Q: What does GGA-PBEsol give for Ga1 Nb5 (P2/m, #10) (-1.5% axial strain in the [100] direction) (remark: doubtful: it relaxed to a cell whose proportions differ from the given one's by over 8%)?
A: The near-Fermi-level density of states (DOS, window half-width ≈ 0.2 eV) is 0.866 states/eV per atom, the E(ε) − E(0) is 1.756 meV/atom and the uniaxial tensile stress (negative in compression) is -1.933 GPa.

Q: What does GGA-PBEsol give for nickel trialuminide (C2/m, #12)?
A: The near-Fermi-level density of states (DOS, window half-width ≈ 0.2 eV) is 0.474 states/eV per atom and the average v$_{F}$ is 6.616 10⁵ m/s.

Q: What does r2SCAN meta-GGA give for LaAg2Al2 (I4/mmm) (-1.5% biaxial strain in the (110) plane)?
A: The near-Fermi-level density of states (DOS, window half-width ≈ 0.2 eV) is 0.531 states/eV per atom, the E(ε) − E(0) is 3.352 meV/atom and the ⟨σ$_{∥}$⟩ (tension positive) is -1.702 GPa.

Task: estimate the HISS result for C2 Hf3 (R3m, #160).
Answer: near-Fermi-level density of states (DOS, window half-width ≈ 0.2 eV) 0.410 states/eV per atom

Task: estimate the EV93 result for Al1 Mn5 (P4/mmm, #123).
Answer: near-Fermi-level density of states (DOS, window half-width ≈ 0.2 eV) 1.520 states/eV per atom, spin polarization P close to the Fermi level 53.87 % and maximum spin magnetic moment on a single atom 2.832 μB

Q: What does r2SCAN meta-GGA give for Hf3 Ni2 Ta1 (Fmm2, #42)?
A: The near-Fermi-level density of states (DOS, window half-width ≈ 0.2 eV) is 0.812 states/eV per atom, the direction-averaged Drude plasma frequency is 2.729 eV and the (ρλ)_avg over directions is 18.59 10⁻¹⁶ Ω m².

Q: What does r2SCAN meta-GGA give for In2 Ni2 Sb1 Sn1 (P$\bar{4}$m2, #115)?
A: The near-Fermi-level density of states (DOS, window half-width ≈ 0.2 eV) is 0.410 states/eV per atom, the direction-averaged Drude plasma frequency is 4.860 eV, the intraband plasma frequency ω$_{p}$ (E ∥ ab) is 5.192 eV, the Drude ħω_p (c-axis component) is 4.116 eV, the (ρλ)_avg over directions is 14.87 10⁻¹⁶ Ω m² and the ρ$_{0λ}$ within the basal plane is 13.40 10⁻¹⁶ Ω m².

Q: What does r²SCAN+rVV10 give for germanium diselenide (R$\bar{3}$m, #166) (at the lattice parameters of PtSe$_{2}$)?
A: The near-Fermi-level density of states (DOS, window half-width ≈ 0.2 eV) is 0.320 states/eV per atom and the average v$_{F}$ is 4.077 10⁵ m/s.

Task: estimate the r2SCAN meta-GGA result for Al1 C1 In1 Zr2 (P4/mmm, #123).
Answer: near-Fermi-level density of states (DOS, window half-width ≈ 0.2 eV) 0.603 states/eV per atom, direction-averaged Drude plasma frequency 4.753 eV, intraband plasma frequency ω$_{p}$ (E ∥ ab) 4.726 eV, Drude ħω_p (c-axis component) 4.804 eV, (ρλ)_avg over directions 11.62 10⁻¹⁶ Ω m² and ρ$_{0λ}$ within the basal plane 12.43 10⁻¹⁶ Ω m²

Q: What does r²SCAN+SOC give for Al3 Ge2 Pd1 Sr3 (P$\bar{6}$2m, #189) (at the lattice parameters of Ca$_{3}$PdAl$_{3}$Ge$_{2}$) (remark: doubtful)?
A: The near-Fermi-level density of states (DOS, window half-width ≈ 0.2 eV) is 0.383 states/eV per atom.

Q: What does r2SCAN meta-GGA give for As1 Si2 Ti6 (P$\bar{6}$2m, #189)?
A: The near-Fermi-level density of states (DOS, window half-width ≈ 0.2 eV) is 0.379 states/eV per atom.

Q: What does HSE06 hybrid DFT give for Al1 Pt1 Sr2 (R3m, #160) (-2% axial strain in the [11$\bar{2}$0] direction)?
A: The near-Fermi-level density of states (DOS, window half-width ≈ 0.2 eV) is 0.657 states/eV per atom, the average v$_{F}$ is 5.284 10⁵ m/s, the E(ε) − E(0) is 1.445 meV/atom and the uniaxial tensile stress (negative in compression) is -0.474 GPa.

Task: estimate the DFT-LDA result for Ba1 Cr1 F6 (R$\bar{3}$m, #166) (-0.5% biaxial strain parallel to (0001)).
Answer: near-Fermi-level density of states (DOS, window half-width ≈ 0.2 eV) 0.918 states/eV per atom, spin polarization P close to the Fermi level 100 % and maximum spin magnetic moment on a single atom 1.857 μB

Q: What does HSE06 hybrid DFT give for La1 Mn1 Si1 (P4/nmm, #129)?
A: The near-Fermi-level density of states (DOS, window half-width ≈ 0.2 eV) is 0.307 states/eV per atom, the spin polarization P close to the Fermi level is -75.11 % and the maximum spin magnetic moment on a single atom is 4.365 μB.
When La1 Mn1 Si1 (P4/nmm) is measured, the ordered moment is 3.27 μB (powder, for Mn, 1.4 K, neutron diffraction).

Task: estimate the BEEF-vdW result for Ni2CuIn (I-4m2).
Answer: near-Fermi-level density of states (DOS, window half-width ≈ 0.2 eV) 0.610 states/eV per atom, average v$_{F}$ 4.824 10⁵ m/s, direction-averaged Drude plasma frequency 5.461 eV, intraband plasma frequency ω$_{p}$ (E ∥ ab) 5.154 eV, Drude ħω_p (c-axis component) 6.029 eV and (ρλ)_avg over directions 8.783 10⁻¹⁶ Ω m²

Task: estimate the TPSS result for Al4 Nb1 Ru5 (P4/mmm, #123).
Answer: near-Fermi-level density of states (DOS, window half-width ≈ 0.2 eV) 0.622 states/eV per atom

Q: What does DFT-LDA give for Co2 Mg1 P2 (I4/mmm, #139)?
A: The near-Fermi-level density of states (DOS, window half-width ≈ 0.2 eV) is 0.482 states/eV per atom.

Task: estimate the MS-B86bl result for In1 Zr7 (Fm$\bar{3}$m, #225).
Answer: near-Fermi-level density of states (DOS, window half-width ≈ 0.2 eV) 1.319 states/eV per atom

Task: estimate the optB88-vdW+U result for ScMn2Si2 (I4/mmm) (on the lattice of ErMn2Si2).
Answer: near-Fermi-level density of states (DOS, window half-width ≈ 0.2 eV) 0.603 states/eV per atom, spin polarization P close to the Fermi level -6.26 % and maximum spin magnetic moment on a single atom 1.818 μB

Task: estimate the HSE06 hybrid DFT result for Hf1 Nb1 Se2 Te2 (P$\bar{3}$m1, #164).
Answer: near-Fermi-level density of states (DOS, window half-width ≈ 0.2 eV) 0.391 states/eV per atom

Task: estimate the GGA-PBEsol result for Au8 Ti1 Zr1 (P4/m, #83) (remark: doubtful).
Answer: near-Fermi-level density of states (DOS, window half-width ≈ 0.2 eV) 0.521 states/eV per atom

Q: What does r2SCAN meta-GGA give for Al3 Ru4 Zr1 (P4/mmm, #123)?
A: The near-Fermi-level density of states (DOS, window half-width ≈ 0.2 eV) is 0.695 states/eV per atom.

Q: What does GGA-PBEsol give for ZrIrP (P-62m)?
A: The near-Fermi-level density of states (DOS, window half-width ≈ 0.2 eV) is 0.703 states/eV per atom, the G$_{VRH}$ is 79.59 GPa, the aggregate Young's modulus Y (VRH) is 214.3 GPa, the C$_{11}$ is 364.8 GPa, the C$_{12}$ is 170.4 GPa and the C$_{13}$ is 180.7 GPa.

Task: estimate the DFT-LDA result for HfZn2Sb (I-4m2).
Answer: near-Fermi-level density of states (DOS, window half-width ≈ 0.2 eV) 0.354 states/eV per atom and average v$_{F}$ 5.621 10⁵ m/s